HgCdPCl [Pmm2, no. 25], +2.4% biaxial strain in the (010) plane, other dimensions held | PBE+D3(BJ) | average electron effective mass: 0.17 m_0
antimony(III) oxide (Sb2O3) [P-3m1, no. 164] | PBE | calculated Eg (direct): 0.811 eV [experimental value: Sb2O3 (Pccn): optical gap 3.32 eV (taking the transition as direct, at an unstated temperature, by diffuse reflectance, on a powder)]
SnTiCa2O6 [P4/mmm, no. 123] | PBE (remark: doubtful: it includes the strain energy of another functional's geometry) | E_form: -2.49 eV atom⁻¹
PdAs2O6 [P-31m] | LAK | near-Fermi-level density of states (DOS, window half-width ≈ 0.2 eV): 0.464 states/eV per atom
Mo3WS5Se3 [Pm, no. 6], +3% uniaxial strain along [010] | GFN1-xTB (tight binding) (remark: doubtful: it relaxed to a cell whose proportions differ from the given one's by over 8%) | calculated Eg (direct): 1.313 eV
Hf2ZrCP [R3m] | r2SCAN | near-Fermi-level density of states (DOS, window half-width ≈ 0.2 eV): 0.741 states/eV per atom
HfTiO4 [P21/m], +2.4% biaxial strain in the (010) plane, other dimensions held | SCAN | calculated Eg (direct): 3.852 eV
AlGaNAs [P3m1, no. 156] | PBEsol | mean atomic volume: 16.6 Å3/atom
Al2YLaO6 [R32, no. 155], -1% biaxial strain in the (0001) plane | PBE | cell parameter a: 5.309 Å | cell length c: 13.06 Å | D_calc: 5.902 g/cm^3 | average nearest-neighbor distance: 1.991 Å | d_min(O–first shell): 1.896 Å | maximum first-shell O–neighbour separation r_max: 1.918 Å
B2 IrAl [Pm-3m], at 6 GPa | PBE | Drude plasma energy ħω_p averaged over directions: 4.381 eV | direction-averaged resistivity scaling figure of merit (ρ0λ): 23.09 10⁻¹⁶ Ω m²
Ruddlesden-Popper Sr2SnO4 [I4/mmm], +1% biaxial strain in the (100) plane | B3LYP | calculated energy gap: 4.76 eV [experimental value: unstrained Sr2SnO4 (Cmce): optical gap 4.6 eV (roughly, at an unstated temperature, by optical absorption)]
α-germanium telluride [R3m, no. 160], -2% biaxial strain in the (0001) plane | PBE (remark: doubtful: the gap is so narrow that the bands may be crossed or inverted) | calculated energy gap: 0.09 eV [experimental value: unstrained GeTe (R3m): optical gap 0.8 eV (crystalline, approximate absorption edge, probably Burstein-shifted above the true gap)]
hafnium germanate (HfGeO4) [Cmmm, no. 65], +3% biaxial strain in the (001) plane | HSE06@PBE | calculated Eg (direct): 3.436 eV
Sn2ZrHfSe8, sheet, +2.4% uniaxial strain in its plane, at right angles to a shortest lattice vector, other dimensions held | vdW-DF2 | WF: 6.12 eV
Ba2HfZrO6 [P4/mmm], -2.4% biaxial strain in the (110) plane | PBE | directionally averaged hole effective mass (harmonic mean): 1.242 m_0
rock-salt TiN [Fm-3m], +1% uniaxial strain along [111] | GFN1-xTB (tight binding) | mean atomic volume: 9.2 Å3/atom [experimental value: unstrained TiN (Fm-3m): volume 9.49 Å³/atom (diffraction)]
1T-palladium diselenide [P-3m1, no. 164], at 3 GPa | r2SCAN (remark: doubtful) | average vF: 5.531 10⁵ m/s
HfSi4C5 [P3m1] | PBE | average electron effective mass: 0.51 m_0
Mn6Pt5Ni [Pmmm] | PBEsol | net spin moment: 2.19 μB/atom
ordered In0.25Al0.75Sb [Pmm2, no. 25], -2.25% biaxial strain in the (100) plane, other dimensions held | PBE | average nearest-neighbor distance: 2.670 Å | d_min(In–first shell): 2.799 Å | maximum first-shell In–neighbour separation r_max: 2.803 Å
InGa2B3As6 [P3m1, no. 156], on the lattice of Ga2InB3P6 | LDA | near-Fermi-level density of states (DOS, window half-width ≈ 0.4 eV): 0.404 states/eV per atom
Eu2PdIn8 [P4/mmm] | PBE+U | E_form: -0.39 eV atom⁻¹
CuPt-ordered In0.5Ga0.5As [R3m, no. 160] | PBEsol | incompressibility: 60 GPa
wurtzite InP [P63mc], +0.8% uniaxial strain along [1-100] | PBEsol | mean strain normal to the load axis: -0.218 %
hydrogen (H) [Cmmm, no. 65] | LDA | mean atomic volume: 8.6 Å3/atom
NiAl [R-3m, no. 166], +1.5% biaxial strain in the (0001) plane | r2SCAN | mean atomic volume: 12.5 Å3/atom [experimental value: unstrained NiAl (Pm-3m): volume 11.96 Å³/atom (diffraction)]
SnGe3S2Se2 [Pm, no. 6] | GLLB-SC | directionally averaged hole effective mass (harmonic mean): 0.635 m_0
ordered Ge0.5Si0.5O2 [I41md, no. 109], -0.5% biaxial strain in the (001) plane | PBEsol | cell parameter a: 6.065 Å | cell length c: 5.592 Å | D_calc: 5.318 g/cm^3 | average nearest-neighbor distance: 1.791 Å | d_min(Ge–first shell): 1.868 Å | maximum first-shell Ge–neighbour separation r_max: 1.882 Å
1T-hafnium diselenide [P-3m1, no. 164], -0.5% biaxial strain in the (0001) plane | LDA | mean atomic volume: 23.0 Å3/atom
TiSi2O6 [C222, no. 21], +2% biaxial strain in the (001) plane | PBE | cell parameter a: 5.304 Å | b-axis length: 9.704 Å | cell length c: 5.725 Å | D_calc: 2.255 g/cm^3 | average nearest-neighbor distance: 1.663 Å | d_min(Si–first shell): 1.641 Å
Zr5CN4 [C2/m, no. 12], +2% biaxial strain in the (001) plane | PBE | mean atomic volume: 12.8 Å3/atom
Hg2Au2O5 [P-3m1] | PBE+D3 (remark: doubtful: it includes the strain energy of another functional's geometry) | E_form: 0.09 eV atom⁻¹